DFT results

compound	symmetry	case	theory	volume [Å³ per atom]	measured
GaTlSe2	No. 140	-	r²SCAN	26.7	volume = 26.01 Å³/atom (diffraction)
anti-CdI2-type Ta2C	-	+1% uniaxial strain parallel to [0001]	r²SCAN	13.9	unstrained Ta2C (P-3m1): volume = 13.77 Å³/atom (293 K, diffraction)
rutile SnO2	-	-	PET-MAD-S 1.6 (machine-learned potential)	12.1	volume = 11.92 Å³/atom (diffraction)
MgCaS2	No. 123	-	PBE	20.8	-
zinc-blende ZnS	F-43m	at 1.5 GPa	PET-OMAD-S (machine-learned potential)	18.9	ZnS (F-43m) at ambient pressure: volume = 19.84 Å³/atom (diffraction)
Pb	No. 229	-	PBEsol	29.8	Pb (Fm-3m): volume = 30.32 Å³/atom (diffraction)
VTaN2	No. 187	-	PBEsol	9.6	-
AlB2-type LuB2	-	-	PET-OMAD-S (machine-learned potential)	10.9	volume = 11.26 Å³/atom (diffraction)